Computed values

| compound | space group | case | functional | result | experimental value |
|---|---|---|---|---|---|
| chalcostibite CuSbS2 | Pnma, #62 | under biaxial strain of +2.4% in the (100) plane | DFT-PBEsol | lowest optical phonon at the zone centre (negative if imaginary) 30.77 cm⁻¹; mean lattice thermal conductivity at 300 K 2.404 W/(m K); mean lattice thermal conductivity at 300 K with a single isotope of each element 2.410 W/(m K) | unstrained CuSbS2 (Pnma): thermal conductivity = 1.5 W/(m K) (300 K) |
| AgAlS2 | P42/m, #84 | - | DFT-PBEsol | volume 26.2 Å³ per atom | AgAlS2 (P3m1): volume = 18.14 Å³/atom (diffraction) |